Simulation summary

## ScCu3In2O6 in C2/m
DFT (PBEsol) results
V/N: 13 Å^3/atom

## alpha-LiAlO2 in R-3m
rigid-ion Morse (force field) results
V/N: 8 Å^3/atom
experiment: LiAlO2 (P41212): volume 10.43 Å³/atom (345 K, diffraction)

## L12-ordered Fe3Au
PET-OMat-S (machine-learned potential) results
V/N: 13 Å^3/atom

## FeCo3PtNi3 intermetallic in P4mm, +1% axial strain in the [001] direction
PET-OMat-S (machine-learned potential) results
V/N: 12 Å^3/atom

## In3GaTe2S2 in P3m1, +1.5% (0001) biaxial strain
PET-MAD-S 1.6+D3(BJ) (machine-learned potential) results
V/N: 30 Å^3/atom

## NiIn4 intermetallic in Ccce
SevenNet-l3i5 (machine-learned potential) results
V/N: 23 Å^3/atom

## Ti2V2CN in C2/m, +1% biaxial strain in the (001) plane
GFN1-xTB (tight binding) results
V/N: 11 Å^3/atom

## SiO2 in C2221, -2% (001) biaxial strain
BKS (force field) results
V/N: 14 Å^3/atom
experiment: unstrained SiO2 (C2221): volume 15.08 Å³/atom (diffraction)

## VO (vanadium oxide) in I4/mmm, at 8 gigapascals
MACE-MPA-0 (machine-learned potential) results
V/N: 10 Å^3/atom
experiment: VO (Fm-3m) at ambient pressure: volume 8.57 Å³/atom (diffraction)

## LiCuPO4 in R-3
PET-OMat-S (machine-learned potential) results
remark: not the ground state
V/N: 11 Å^3/atom

## MgCdSn2O6 (magnesium cadmium tin oxide) in R3
DFT (PBE) results
V/N: 12 Å^3/atom

## RuIrGeSi in P4mm, +0.5% (001) biaxial strain
DFT (PBE) results
V/N: 14 Å^3/atom